Simulation summary

BaPd2P4 in I4/mmm, #139; r2SCAN; a-axis lattice constant 6.845 Å; unit-cell edge length c 5.962 Å; vs measured: a = 6.831, c = 5.936 Å (single crystal, single-crystal X-ray diffraction)
Sn6Sb2TeSe3 in P-1, #2; r2SCAN; a-axis lattice constant 4.309 Å; b-axis lattice constant 8.592 Å; unit-cell edge length c 9.686 Å